Computed values

DFT (PBE) gives wurtzite zinc oxide (space group #186) an average electron effective mass of 0.13 m_e. In the lab, it shows an electron mass of 0.24 mₑ.
PET-OMAD-S (machine-learned potential) predicts that YGa2AlN4 (space group #6) (+0.8% biaxial strain parallel to (001)) has an atomic volume of 12.7 Å³/atom.